DFT results

According to HSE06, AlPt$_2$Ti$_2$Sb in I$\bar{4}$2d has a V/N of 19 Å^3/atom.
According to r²SCAN, the point defect V$_{\mathrm{Al}}^{×}$ in Sn$_2$Al$_3$CoZr$_3$ in P31m (27-atom cell) has a mean outward NN displacement Δr around the defect of -0.036 Å and a largest displacement magnitude among host-lattice atoms of 0.174 Å.
According to DSH, the point defect Bi$_{\mathrm{Zn}}$ (6-fold site) in TiZn$_2$O$_4$ in P4$_3$22 (1 in 8) has a computed electronic gap between occupied and empty levels of 2.259 eV, a net spin magnetic moment per cell of 1 μB and a largest atomic spin magnetic moment of 0.729 μB.
At the PET-OMat-S (machine-learned potential) level, the (100) surface of In$_3$Au in Pmmn (10.4 Å film) shows a surface energy σ of 0.5 J m⁻².
According to r²SCAN, the point defect N$_{\mathrm{O}}$ (4-fold site) in Cu$_2$CaO$_3$ in Pmmn (1 in 24) has a D(E) averaged from about 0.4 eV below to about 0.4 eV above E$_F$ of 0.275 states/eV per atom.
According to MS-PBEl, the (110) surface of LaAu2 in Imma (9.8 Å film) has a vacuum work function of 3.2 eV.
At the SevenNet-l3i5 (machine-learned potential) level, Sc3Pt2Ag3 in P-62m shows a G$_{VRH}$ of 32.43 GPa, a modulus of elasticity (Hill average) of 88.16 GPa, a single-crystal elastic constant C11 of 160.9 GPa, a single-crystal elastic constant C12 of 90.51 GPa, a single-crystal elastic constant C13 of 79.33 GPa and a single-crystal elastic constant C33 of 130.0 GPa.
According to HSE06, the (010) surface of ZnTlLiSe$_2$ in C2/m (4.1 Å film) has an average nearest-neighbor distance ⟨d$_{NN}$⟩ of 2.498 Å, a film thickness (nucleus to nucleus) of 2.438 Å and a shortest interatomic distance d$_{min}$ of 2.331 Å.
According to r2SCAN+SOC, the point defect V$_{\mathrm{Y}}^{×}$ in RhIr$_4$Y$_2$B$_4$ in Fmmm (33-atom cell) has a D(E) averaged from about 0.4 eV below to about 0.4 eV above E$_F$ of 0.170 states/eV per atom.
According to rMS-RPBEl, AlB2-type MgB2 in P6/mmm (remark: doubtful: it includes the strain energy of another functional's geometry) has a ΔE$_f$ of -0.1 eV atom⁻¹. In the lab, it shows a formation enthalpy of -51.5 kJ/mol (calorimetry).
According to PBEsol, the (11-20) surface of Ir2PdNi in R-3m (8.1 Å film) has a D(E) averaged from about 0.2 eV below to about 0.2 eV above E$_F$ of 1.588 states/eV per atom.
At the HSE06 level, the (010) surface of MnOF$_2$ in P2$_1$/c (7.4 Å film) (remark: doubtful: it includes the strain energy of another functional's geometry) shows a surface energy σ of 0.3 J m⁻².
At the AM05 level, the point defect Hg$_{\mathrm{Ag}}$ (5-fold site) in Ag$_6$SiSO$_8$ in I4$_1$/amd (1 in 12) (remark: doubtful: it includes the strain energy of another functional's geometry) shows a ΔE$_{sub}$ of 0.1 eV.
At the PBEsol level, ZnCdGe2P2As2 in C2 shows a G$_{VRH}$ of 38.18 GPa, a modulus of elasticity (Hill average) of 97.26 GPa, a maximum zone-centre vibrational frequency of the computational cell of 358.7 cm⁻¹, a mixing enthalpy with respect to C2 CdGePAs and C2 ZnGePAs of 8.323 meV/atom, a polycrystalline Poisson's ratio ν (Hill average) of 0.274 and a polycrystalline longitudinal sound velocity of 4.958 km s⁻¹.
According to PET-OMat-S (machine-learned potential), CuLa$_6$Se$_5$ in C2/m has a lowest zone-centre optic mode frequency (negative when imaginary) of 62.45 cm⁻¹.
According to WC, the (010) surface of Sn$_2$GeSi in P2$_1$/m (8.6 Å film, hydrogen-capped) has a valence band maximum below the vacuum level of 4.4 eV.